DFT results

Formula	Space group	System	Theory	Remark	Result	expt.
Cr3GaTiSe8	R3m	spins 120° order	AM05	-	largest on-site spin moment 2.714 Bohr magnetons; total energy with respect to the solution started from parallel spins 44.39 meV per Cr atom	-
trigonal In₅AlN₄P₂	P3m1, #156	-	OFR2	-	electronic density of states near the Fermi level (within about 0.4 eV) 0.092 states/eV per atom	-
trigonal Zr₃TaGa₂	P3̄m1, #164	on the lattice of Zr3TaSn2	HSE06	-	electronic density of states near the Fermi level (within about 0.2 eV) 0.590 states/eV per atom	-
orthorhombic InGa₃PAs₃	Pmm2, #25	-	HSE06	doubtful: it includes the strain energy of another functional's geometry	ΔH_f -0.43 eV per atom	-
half-Heusler TiNiGe	F-43m	+1.6% uniaxial strain along [111]	r2SCAN	-	cell volume per atom 14.9 Å^3/atom	-
NiCuPt	Imma	at 4.5 GPa	BLYP	-	net magnetic moment μ 0.18 μ_B/atom	-
tetragonal LiAgIn₂Se₄	I4̄, #82	+2% biaxial strain in the (100) plane, other dimensions held	HSE06	-	theoretical energy gap 1.72 eV	-
monoclinic Cu₄Zr₂Te₅S	Cm, #8	-	r2SCAN0	-	theoretical direct gap E_g,dir 1.629 eV	-
monoclinic SnHg₂Mg₃Se₆	C2, #5	-	r2SCAN	-	cell volume per atom 22.9 Å^3/atom	-
TiNi6Ge6	P6/mmm	-	MACE-MPA-0 (machine-learned potential)	-	cell volume per atom 13.4 Å^3/atom	-
triclinic C₈H₂₄Cl₂CuN₄O₈	P1̄, #2	-	PBEsol+D3(BJ)	doubtful: it includes the strain energy of another functional's geometry	ΔH_f -0.26 eV per atom	-
orthorhombic SnTe	Pnma, #62	+1.8% shear strain between [010] and [001]	rev-vdW-DF2	doubtful: the gap is so narrow that the bands may be crossed or inverted	theoretical energy gap 0.02 eV	unstrained SnTe (Fm-3m): band gap = 0.3 eV (0 K)
rhombohedral PtZr₃S₆Se₂	R3̄m, #166	-	r2SCANh	-	theoretical direct gap E_g,dir 1.196 eV	-
tetragonal Zn₂InP₂	I4/mmm, #139	-	LDA	-	ΔH_f 0.02 eV per atom	-
orthorhombic ReW₂MoSe₈	Imm2, #44	-	BEEF-vdW	-	electronic density of states near the Fermi level (within about 0.4 eV) 0.234 states/eV per atom	-
monoclinic KAgHgS₂	C2/m, #12	+1.5% biaxial strain in the (010) plane	GW (G₀W₀@HSE06)	-	theoretical energy gap 1.50 eV	-
K2MnS2	Ibam	-1.5% uniaxial strain along [100]	r2SCAN	-	cell volume per atom 27.1 Å^3/atom	unstrained K2MnS2 (Ibam): volume = 27.06 Å³/atom (diffraction)
monoclinic Fe₄PtCo₃	C2/m, #12	-	PBEsol	-	electronic density of states near the Fermi level (within about 0.2 eV) 1.135 states/eV per atom; DOS spin polarization near E_F -35.95 %; largest on-site spin moment 2.589 Bohr magnetons	-
tetragonal CoAl₈	I4/mmm, #139	-	EAM (force field)	without LO-TO splitting	highest-frequency Γ mode without LO–TO splitting 276 1/cm	-
ilmenite ZnSnO₃	-	-1% uniaxial strain along [0001]	mBJ	-	theoretical energy gap 3.36 eV	unstrained ZnSnO3 (R-3): band gap = 3.7 eV (powder, optical absorption)
hexagonal CrS	P6₃/mmc, #194	-	vdW-DF-cx	not the ground state	ΔH_f -0.64 eV per atom	CrS (α): formation enthalpy = -155.65 kJ/mol (298 K)
Mg2HgZnS4	Cm	on the lattice of Cd2HgZnS4	PBEsol	-	harmonic mean of the directional hole effective masses 0.352 m0	-
Ca6Sc2O	Fm-3m	-	r2SCAN	-	electronic density of states near the Fermi level (within about 0.2 eV) 1.417 states/eV per atom	-
orthorhombic Ti₃SiGe	Cmcm, #63	-	HSE06	-	ΔH_f -0.46 eV per atom	-